Computed values

[DFT (PBE)] VW [Cmmm], (010) surface, 8.8 Å film: electronic density of states near the Fermi level (within about 0.2 eV) = 0.890 states/eV per atom
[HSE06@PBE] ordered Mg0.5Zn0.5O [P3m1, trigonal], (11-20) facet, t_film = 6.6 Å: calculated Eg^dir = 3.924 eV; vs measured: Mg0.5Zn0.5O (alloy, P63mc): band gap = 4.5 eV (film)